Calculated properties

PBE predicts that Mo₂Pt₃Pd (No. 25) has a density of states within about 0.2 eV of the Fermi level of 0.621 states/eV per atom.
AM05 predicts that TaNbCr₂Al₂C₂ (No. 156) has a density of states within about 0.2 eV of the Fermi level of 0.514 states/eV per atom.
LDA predicts that CoNi₃ (No. 166) (-1.5% uniaxial strain along [0001]) has a density of states within about 0.2 eV of the Fermi level of 1.281 states/eV per atom, a mean Fermi velocity of 2.794 10⁵ m/s, a spin polarisation near the Fermi level of -72.42 % and a largest spin moment on one atom of 1.563 μB. Measurements on unstrained CoNi3 (alloy, Fm-3m) find an ordered moment of 1.9 μB (for Co, neutron diffuse scattering).
r2SCAN predicts that PbHg₃Se₂Te₂ (No. 160) has a density of states within about 0.2 eV of the Fermi level of 0.342 states/eV per atom.
r²SCAN+rVV10 gives Hg₂AuBi (No. 216) (at 1.5 GPa) a density of states within about 0.2 eV of the Fermi level of 0.500 states/eV per atom and a mean Fermi velocity of 8.305 10⁵ m/s.
PBEsol gives HfZr₂TiN₂ (No. 38) a density of states within about 0.2 eV of the Fermi level of 0.503 states/eV per atom.
LDA gives Ta₂Nb₂VN₅ (No. 44) a density of states within about 0.2 eV of the Fermi level of 0.434 states/eV per atom.
LAK predicts that ordered PbSn₀.₅Ge₀.₅ (No. 115) (-1% uniaxial strain along [110]) has a density of states within about 0.2 eV of the Fermi level of 0.203 states/eV per atom, a mean Fermi velocity of 6.349 10⁵ m/s, an energy relative to the unstrained cell of 0.277 meV/atom and a uniaxial stress, positive in tension of -0.257 GPa.
PBEsol predicts that L10 NiZn (-0.8% biaxial strain in the (001) plane) has a density of states within about 0.2 eV of the Fermi level of 0.320 states/eV per atom and a mean Fermi velocity of 7.186 10⁵ m/s.
PBEsol predicts that rutile tungsten dioxide (+1.5% biaxial strain in the (001) plane) has a density of states within about 0.2 eV of the Fermi level of 0.233 states/eV per atom.
PBE predicts that LiPtIn₂ (No. 225) has a density of states within about 0.2 eV of the Fermi level of 0.247 states/eV per atom and a mean Fermi velocity of 10.95 10⁵ m/s.
PBE predicts that W3GeSi5 (Fmm2) (remark: doubtful) has a density of states within about 0.2 eV of the Fermi level of 0.110 states/eV per atom.
PBEsol gives rutile manganese dioxide (remark: not the ground state; doubtful) a density of states within about 0.2 eV of the Fermi level of 0.180 states/eV per atom and a spin polarisation near the Fermi level of 35.45 %.
PBE gives In4AsSb3 (Cmmm) a density of states within about 0.2 eV of the Fermi level of 0.540 states/eV per atom.
PBE+D3(BJ) gives TaMo2S3Se3 (P3m1) a density of states within about 0.2 eV of the Fermi level of 0.268 states/eV per atom.
LDA gives ordered PtGe₀.₅Si₀.₅ (No. 123) (on the lattice of Ni2GeSi) (remark: doubtful: it relaxed to a cell whose proportions differ from the given one's by over 8%) a density of states within about 0.2 eV of the Fermi level of 0.270 states/eV per atom and a mean Fermi velocity of 10.00 10⁵ m/s.